Simulation summary

Crystal, measured, Theory, ΔHf [eV/atom]
cubic BaMoO₃, "formation enthalpy -1228 kJ/mol, or -2.546 eV/atom (cubic perovskite, powder, 298.15 K, oxygen bomb calorimetry)", WC, -2.5